Simulation summary

rhombohedral elemental antimony by PBEsol => lattice constant a 4.324 Å, lattice constant c 11.04 Å, density 6.784 g/cm³, mean distance to the nearest neighbour 2.933 Å, shortest distance from Sb to its first shell of neighbours 2.933 Å, longest distance from Sb to its first shell of neighbours 3.289 Å [expt.: a = 4.308, c = 11.274 Å, density = 6.7 g/cm³ (cast)]
BiRuAl₂O₆ (R3, No. 146), P = 5 GPa by PBEsol => lattice constant a 5.158 Å, lattice constant c 13.24 Å, density 7.512 g/cm³, mean distance to the nearest neighbour 1.924 Å, mean distance from the Al site to its 6 nearest neighbours 1.922 Å
ordered Ge₀.₇₅Si₀.₂₅O₂ (C2/m, No. 12), -0.8% [001] uniaxial strain by r2SCAN => lattice constant a 8.728 Å, lattice constant b 5.664 Å, lattice constant c 4.327 Å, density 5.805 g/cm³, mean distance to the nearest neighbour 1.822 Å, shortest distance from Ge to its first shell of neighbours 1.853 Å
HfTiSi2C4 (P3m1) by PBE => lattice constant a 3.257 Å, lattice constant c 10.97 Å, density 5.447 g/cm³, mean distance to the nearest neighbour 1.962 Å, shortest distance from Si to its first shell of neighbours 1.905 Å, longest distance from Si to its first shell of neighbours 1.969 Å